DFT results

DFT-PBEsol gives monoclinic Pb3Hf2SnO9 in Pm (remark: doubtful: it relaxed to a cell whose proportions differ from the given one's by over 8%) an E_form of -2.3 eV atom⁻¹. SCAN gives monoclinic Sn4S5TeSe2 in Cm (remark: doubtful: it includes the strain energy of another functional's geometry) an E_form of -0.4 eV atom⁻¹. MACE-MPA-0 (machine-learned potential) predicts that millerite (NiS) in R3m has an E_form of -0.4 eV atom⁻¹. In the lab, it shows a formation enthalpy of -82 kJ/mol, or -0.425 eV/atom (millerite, 298.15 K). PET-OMat-S (machine-learned potential) gives hexagonal NiSe in P6_3/mmc an E_form of -0.2 eV atom⁻¹. In experiments on NiSe (phase not stated), the formation enthalpy is -14.1 kcal/mol (298 K). vdW-DF2 predicts that orthorhombic PdPt2 in Immm has an E_form of 0.0 eV atom⁻¹. DFT (r2SCAN) gives YTaO4 in I41md (remark: doubtful: it includes the strain energy of another functional's geometry) an E_form of -3.5 eV atom⁻¹. In the lab, YTaO4 (M' monoclinic, P2/c) shows a formation enthalpy of -2067 kJ/mol (powder, 298 K, oxide melt solution calorimetry with literature oxide enthalpies). PET-OMAD-S (machine-learned potential) predicts that tetragonal Al4N2AsSb in P-42m has an E_form of -0.5 eV atom⁻¹. DFT-PBE predicts that tetragonal InSi2TaO8 in I-4m2 has an E_form of -2.4 eV atom⁻¹.